DFT results

When olivine-type LiCoAsO4 is calculated with r²SCAN+U, the V/N is 11 A^3/atom.

When orthorhombic Ni4Nb2O9 [#60] is calculated with r2SCAN, the V/N is 10 A^3/atom. Experiment gives it a volume of 10.57 Å³/atom (diffraction).